Simulation summary

crystal	symmetry	system	theory	remark	result	expt.
epsilon-titanium hydride	I4/mmm, no. 139	-	r²SCAN	-	formation enthalpy -0.55 eV per atom	formation enthalpy = -144.3 kJ/mol (298.15 K)
HfNI	Pmmn	-	DD-RSH-CAM with spin-orbit coupling	-	calculated bandgap energy 3.04 eV	-
trigonal SbTe	P-3m1, no. 164	-	r2SCAN+rVV10	-	⟨σ_abs⟩/V over the 400–700 nm band for a small sphere in H₂O 7.1 μm² per μm³	-
orthorhombic NaCuZrS3	Cmcm, no. 63	-	r²SCAN	or more	highest hole effective mass in any crystal direction 50 m₀	-
tetragonal BaBi2Sb	P4/mmm, no. 123	wavelength: 532, thickness: 10	PBEsol, from the optical spectrum	-	intraband plasma frequency 6.32 eV	-
orthorhombic YAlSi	Cmcm, no. 63	-	PBEsol	-	calculated density 4.16 g/cm³; density of states at the Fermi level 0.30 per eV per atom	-
orthorhombic SnBrF3	Cmc21, no. 36	-	rev-vdW-DF2	-	V/N 20.7 Å³/atom	-
defect chalcopyrite HgAl2Se4	I-4, no. 82	-	HSE06	-	calculated bandgap energy 2.43 eV	-
tetragonal HfW2N	I4/mmm, no. 139	-	LDA	-	TDDFT absorption depth at 30.4 nm 7.7 nm; TDDFT absorption depth at 58.4 nm 6.1 nm; TDDFT reflectance at 30.4 nm 2.37 %; TDDFT reflectance at 58.4 nm 32.7 %	-
rhombohedral NaPb	R-3m, no. 166	-	r2SCAN+rVV10	-	calculated density 6.92 g/cm³; E_compound − E_competing phases 40 meV per atom; cohesive energy 2.33 eV per atom; density of states at the Fermi level 0.10 per eV per atom	-
Ca3WO6	P21/c	-	HSE06	-	static dielectric constant 26.5	static permittivity = 15.3 (polycrystal, microwave dielectric measurement)
orthorhombic bismuth selenobromide (BiSeBr)	Pmn21, no. 31	-	r2SCAN+rVV10	-	V/N 30.7 Å³/atom	-
hexagonal Li2ZnGe	P63/mmc, no. 194	-	PBEsol	-	ρ_ph(300 K) along the most conductive axis 15.95 μΩ·cm; electrical resistivity anisotropy ratio (max/min) 5.24; electron-phonon resistivity at 77 K in the Ziman approximation 3.29 μΩ·cm; relative temperature coefficient of the electron-phonon resistivity, d(ln ρ)/dT, at 300 K 0.38 % per K; electron mean free time in the Drude model at 300 K 23.2 fs; PBEsol plasma energy 3.11 eV	-
monoclinic Hf4TiSi3O16	Cm, no. 8	-	r2SCAN+rVV10	-	formation enthalpy -3.50 eV per atom	-
trigonal CaMn2Sb2	P-3m1, no. 164	-	r2SCAN+rVV10	-	highest hole effective mass in any crystal direction 1.16 m₀; vertical energy spacing from the valence band edge to the next band below 0.00 eV; minimum energy separation to the next conduction band for states near the CBM 0.65 eV; minimum splitting between the top two valence bands near the VBM 0.00 eV	-
NdAgTe2	P21212	-	r²SCAN	4f moments left out	net magnetization 0.00 Bohr magnetons per atom	-
Li5TaSi2O9	P4mm	-	G0W0@r2SCAN (with r2SCAN's spin-orbit coupling added)	-	calculated minimum direct band gap (G0W0+SOC) 6.24 eV; calculated direct QP gap minus fundamental QP gap (G_0W_0, SOC included) 0.30 eV	-
orthorhombic thallium fluoride	Pbcm, no. 57	-	r2SCAN+rVV10	-	lowest optical phonon frequency at Γ 41 cm^-1; highest Γ-point phonon frequency including LO–TO splitting 343 cm^-1	-
hexagonal Th2AgSi3	P-6m2, no. 187	-	r²SCAN	-	calculated bandgap energy 0.00 eV	-
orthorhombic PbBi2O4	Cmc21, no. 36	-	PBE	-	formation enthalpy -1.15 eV per atom	-
orthorhombic cesium tin iodide (CsSnI3)	Cmmm, no. 65	-	r²SCAN	-	calculated density 4.38 g/cm³; E_compound − E_competing phases 22 meV per atom; cohesive energy 2.59 eV per atom	-
HgGe	R-3m	-	r2SCAN+rVV10	-	calculated density 7.95 g/cm³; cohesive energy 2.21 eV per atom; density of states at the Fermi level 0.229 per eV per atom	-
Ag2Nb4O11	Cc	-	r²SCAN	-	calculated density 6.09 g/cm³; E_compound − E_competing phases 4 meV per atom; cohesive energy 6.11 eV per atom	-
orthorhombic K2AgVSe4	Fddd, no. 70	-	r2SCAN+rVV10	-	net magnetization 0.00 Bohr magnetons per atom	-